Simulation summary

[PBE+D3(BJ)] HfNbSnS6 (P3m1), Se substituting for S (site 5 of 6), 1 in 24: cell parameter a = 3.543 Å, c-axis lattice parameter = 17.33 Å, average distance from the dopant site to its 3 nearest neighbors = 2.641 Å, volume change per atom = 0.562 %
[DFT-PBE] rocksalt lead selenide (Fm-3m), point defect Cl(Se), 1/16 substitution: cell parameter a = 6.225 Å, average distance from the dopant site to its 6 nearest neighbors = 3.207 Å, volume change per atom = 0.347 %
[DFT-PBE] CuPt (110) surface (P4/mmm), 5.9 Å thick: N(E) within ~0.2 eV of E_F = 1.010 states/eV per atom
[PBE+D3(BJ)] HfSSe (Cm), two-dimensional structure, 2-layer-thick film: hole effective mass (harmonic mean over directions) = 0.209 m_e
[PET-MAD-S 1.6 (machine-learned potential)] Pd5Pt3GeSi7 (Pm): bulk elastic modulus = 156 GPa
[rev-vdW-DF2] ilmenite lithium niobate (10-11) surface, 4.3 Å thick: CBM depth below vacuum = 4.25 eV [lab value: LiNbO3 (R3c): electron affinity = 1.5 eV]
[DFT-PBE] Ba3Cd2Sb4 (C2/m): volume per atom = 36.0 Å3/atom [lab value: volume = 34.31 Å³/atom (120 K, diffraction)]
[r2SCAN+D3(BJ)] ZrTiSe4 (P2/m), neutral point defect Zr(Ti), supercell of 24 atoms: N(E) within ~0.4 eV of E_F = 0.164 states/eV per atom
[DFT-PBEsol] Cd4S3Se (P3m1), Au substituting for Cd (site 4 of 4), 6.25% Au (remark: doubtful): average distance from the dopant site to its 4 nearest neighbors = 2.478 Å
[DFT-PBEsol] CoPtSi2 (010) surface (Pmc21), 5.9 Å thick: N(E) within ~0.2 eV of E_F = 0.463 states/eV per atom
[HSE06@PBE] Al3As2Sb (Imm2) (remark: doubtful: the step to a band edge, which was taken from another method's bands, may not hold here): calculated E_gap = 1.78 eV
[PET-OMAD-S (machine-learned potential)] Al2Cd (100) surface (I4/mmm), 9.1 Å thick: specific surface energy = 0.80 J m-2